Computed values

We ran r2SCAN+rVV10 on Ba2 Sb2 Sr1 [P2₁/c] and found that its calculated Kane energy E_P of the lowest direct interband transition is 0.91 eV.

We ran r2SCAN meta-GGA on β-Pd₂As and found that its ΔE_f is -0.36 eV/atom.

When Hf1 Rb2 S3 [Pnma] is calculated with r2SCAN+rVV10, the density is 4.10 g/cc, the formation energy with respect to competing phases is -74 meV per atom and the cohesive energy per atom is 4.66 eV/atom.

We ran r2SCAN+rVV10 on Ag1 Ge2 Te3 [P1̄] and found that its ΔE_f is -0.02 eV/atom.

We ran Boltzmann equation in r2SCAN, with Si's mass set to 121 on Be1 Na2 O4 Si1 [P2₁/c] (temperature: 300, mass of: Si, mass: 121.0) and found that its average lattice thermal conductivity at 300 K (BTE, r2SCAN) with the atomic mass of one element changed is 3.89 W m-1 K-1, its phonon thermal conductivity κ_ph in the highest-κ direction at 300 K, from the Boltzmann equation with r2SCAN and a modified mass for one element is 4.26 W m-1 K-1, its minimum over directions of the lattice thermal conductivity κ_l at 300 K from r2SCAN Boltzmann transport with mass substitution on one element is 3.53 W m-1 K-1, its ratio of κ_ph along the most conductive direction to that along the least conductive at 300 K with one element assigned a different mass (Boltzmann transport, r²SCAN meta-GGA) is 1.21, its mean phonon thermal conductivity of the isotopically pure crystal at 300 K from the Boltzmann transport equation in r2SCAN, with the mass of one element altered is 3.89 W m-1 K-1 and its mean relative phonon linewidth at 300 K (BTE, r2SCAN, one element's mass changed) is 2.32 %.

We ran r2SCAN0 on Ba5 O21 Si8 [C2/c] (remark: without LO-TO splitting) and found that its highest optical phonon frequency at Γ is 1224 1/cm.

We ran r2SCAN meta-GGA on the (115) surface of Ni2 P4 Sr1 [Fddd] (ISPIN = 1) and found that its specific surface energy is 0.86 J m⁻².

We ran r2SCAN meta-GGA on N6 Si2 Sr5 [C2/c] and found that its κ_lat along the highest-conductivity axis (T = 300 K, r²SCAN) is 1.94 W m-1 K-1.

Experimentally, Mn3Sn (P63/mmc) has a volume of 15.77 Å³/atom (diffraction). We ran r2SCAN meta-GGA on Mn3Sn [Fm-3m] and found that its atomic volume is 16.3 Å3/atom.

When Cu1 Pd1 S2 [Pmna] is calculated with r2SCAN meta-GGA (remark: metallic, and in good metals electrons carry most of the heat), the electronic thermal conductivity κ_e at 300 K estimated using the Wiedemann-Franz law is 24.00 W m-1 K-1, the Debye average elastic wave velocity (v_m) is 1.57 km s⁻¹, the highest acoustic velocity v_max over all propagation directions is 6.48 km s⁻¹, the lowest elastic wave velocity along any direction is 0.81 km s⁻¹, the acoustic impedance Z (polycrystal) is 24.7 MRayl and the Cahill's glass limit of the phonon thermal conductivity at 300 K is 0.59 W m-1 K-1.

We ran r2SCAN meta-GGA on Ge2 Ni3 [R3̄m] and found that its atomic volume is 12.9 Å3/atom.

When As5 Li11 Zr1 [Cm] is calculated with HSE06 hybrid DFT, the calculated minimum direct band gap is 1.60 eV and the calculated energy gap including spin-orbit interaction is 1.29 eV.

When Bi2 Ca3 Te6 [R3̄m] is calculated with AMSET without the carriers' screening of phonons (r2SCAN's bands fitted to HSE06's, with spin-orbit coupling), the AMSET electron drift mobility at T = 600 K is 31 cm²/Vs, the AMSET power factor at 600 K and optimal electron doping is 2.9 μW/(cm K²), the AMSET thermopower at n = 10¹⁹ cm⁻³ and T = 600 K is -205 uV/K, the peak n-type ZT at 600 K with an assumed lattice thermal conductivity is 0.12, the AMSET electron mobility along the second-best axis at 600 K is 45 cm²/Vs and the 1/τ_POP (electrons, pure crystal, 600 K) is 168.2 per ps.

We ran r2SCAN meta-GGA on o-yttrium manganite and found that its r2SCAN BTE mean free path Λ_50 at 50% thermal conductivity accumulation at 300 K is 27.2 nm and its r2SCAN BTE 4ph share of heat-carrying phonon scattering at T = 300 K is 5.0 %.

We ran revTPSS on Al4 Mn3 [I4/mmm] and found that its density is 5.19 g/cc and its DOS at E_F is 0.59 per eV per atom.

When Al1 Ga3 Sc3 [C2/m] is calculated with r2SCAN meta-GGA, the atomic volume is 19.1 Å3/atom.

When Li2 Mn3 O8 Si2 [P1] is calculated with r2SCAN+U, the modulus of rigidity is 29 GPa and the Young's modulus E is 77 GPa.

When Al2 Ge1 Mg1 N4 [I4̄2m] is calculated with r2SCAN meta-GGA, the phononic thermal conductivity κ_ph parallel to the crystallographic a axis at 300 K from the BTE at the r2SCAN level is 93.66 W m-1 K-1, the lattice thermal conductivity along the b axis at 300 K (BTE, r2SCAN) is 93.66 W m-1 K-1, the κ_L along c at 300 K (r2SCAN-BTE) is 90.03 W m-1 K-1, the r2SCAN BTE mean free path Λ_50 at 50% thermal conductivity accumulation at 300 K is 193.0 nm, the isotope-pure κ_ph at T = 300 K, averaged over directions (BTE, r2SCAN) is 104.75 W m-1 K-1 and the r2SCAN BTE 4ph share of heat-carrying phonon scattering at T = 300 K is 1.4 %.

We ran r2SCAN meta-GGA on the (101̄) surface of Ag1 Hf1 K1 Te3 [P2₁/m] and found that its specific surface energy is 0.23 J m⁻².

When the (212) surface of Bi1 Nb1 Ti2 [P4₂/mmc] is calculated with DFT-LDA, the specific surface energy is 1.71 J m⁻².

When Cu1 Ni1 Zr2 [P2₁/m] is calculated with r2SCAN meta-GGA, the √⟨v_F²⟩ is 2.87 10⁵ m/s, the plasma frequency along the a axis is 2.25 eV, the intraband plasma frequency for b-axis polarisation is 2.81 eV and the c-axis plasma energy ħω_p is 2.85 eV.

We ran r2SCAN meta-GGA on Dy3NiSn3 [C2/m] and found that its density is 8.81 g/cc, its formation energy with respect to competing phases is 17 meV per atom and its DOS at E_F is 0.50 per eV per atom.

We ran r2SCAN meta-GGA on Ge1 In3 O6 [Cmc2₁] and found that its density is 6.58 g/cc, its formation energy with respect to competing phases is 131 meV per atom, its cohesive energy per atom is 4.48 eV/atom and its DOS at E_F is 0.10 per eV per atom.

We ran r2SCAN meta-GGA on Sc4 Se3 Tl1 [P6₃/mmc] and found that its density is 5.98 g/cc, its formation energy with respect to competing phases is 23 meV per atom, its cohesive energy per atom is 4.66 eV/atom and its DOS at E_F is 0.62 per eV per atom.

When Bi8 K2 Se13 [C2/m] is calculated with r2SCAN+rVV10, the atomic volume is 29.9 Å3/atom.

When Co1 In8 Tm2 [P4/mmm] is calculated with DFT (PBEsol), the atomic volume is 21.9 Å3/atom.

We ran r2SCAN meta-GGA on Al2 S6 Zn3 [C2] and found that its ΔE_f is -1.10 eV/atom.

When PbY3N2 [P63/mmc] is calculated with r2SCAN meta-GGA, the ΔE_f is -1.51 eV/atom.

We ran r2SCAN+U on nickel pyrovanadate (Ni₂V₂O₇) [P2₁/c] (remark: without LO-TO splitting) and found that its highest optical phonon frequency at Γ is 972 1/cm.

We ran r2SCAN+rVV10 with the gap of HSE06, with independent particles on Ca1 In2 P2 [P6₃/mmc] (gap: HSE06) and found that its absorber thickness for OD = 3 at λ = 193 nm is 45 nm, its index of refraction of the film at 193 nm is 1.21 and its imaginary part of the film's refractive index at 193 nm is 2.46.

As measured, Ag2ZnGeS4 (phase not stated) has a band gap of 2.5 eV (powder). We ran DD-RSH-CAM with spin-orbit coupling on kesterite-type Ag₂ZnGeS₄ and found that its calculated energy band gap is 2.67 eV.

When Co4 Fe7 Ga1 [P4/mmm] is calculated with r2SCAN meta-GGA, the ΔE_f is -0.17 eV/atom.